Computed values

Compound & Space group & Case & Theory & Result & measured \\
\hline
trigonal In$_4$NPAs$_2$ & P3m1, No. 156 & at 4 GPa & PET-MAD-S 1.6 (machine-learned potential) & volume 23.0 A^3/atom & - \\
trigonal NaAlW$_2$O$_8$ & P-3m1, No. 164 & - & PBEsol & refractive index n (λ = 193 nm) 2.104; extinction coefficient at 193 nm 0.777; n$_{avg}$ (long-wavelength limit, mean over directions) 1.778; optical anisotropy Δn (n$_e$ − n$_o$) -0.040 & NaAlW2O8 (orthorhombic): refractive index 1.658 (at 589 nm, least principal value) \\
Pt2Se3 & R-3m & -2% biaxial strain in the (0001) plane & r2SCAN+D3(BJ) & computed VBM–CBM gap 0.00 eV & - \\
MnTe & P63/mmc & +1% biaxial strain in the (0001) plane & PBEsol & volume 21.7 A^3/atom & unstrained MnTe (P63/mmc): volume 25.20 Å³/atom (diffraction) \\
rhombohedral KBiZr$_2$O$_6$ & R3, No. 146 & - & LDA & computed VBM–CBM gap 3.42 eV & - \\
Ba2InAsP & P21/m & at 0.5 GPa & HSE06 & mean density of states in a window of roughly ±0.2 eV centred on E$_F$ 0.314 states/eV per atom & - \\
CsMnI3 & Pm-3m & - & HSE06 & ρ 4.713 g/cm³; average nearest-neighbour interatomic distance 3.168 Å; a 5.851 Å; ⟨d$_{NN}$⟩ (I site, 2-fold coordination) 2.925 Å & - \\
VCo5Ga6 & Immm & - & PET-OMat-S (machine-learned potential) & heat of formation -0.21 eV/atom & - \\
Ru2Pt2Ni5 & C2/m & - & PBEsol & heat of formation 0.06 eV/atom & - \\
tetragonal Zr$_3$HfCN$_3$ & P4/mmm, No. 123 & - & r2SCAN & mean density of states in a window of roughly ±0.2 eV centred on E$_F$ 0.287 states/eV per atom & - \\
trigonal AuAg$_2$InSn$_4$ & P-3m1, No. 164 & - & HSE06 & volume 24.7 A^3/atom & - \\
YTaN2O & P4mm & at 2.5 GPa & TASK & hole effective mass (harmonic mean over directions) 0.481 m_e & - \\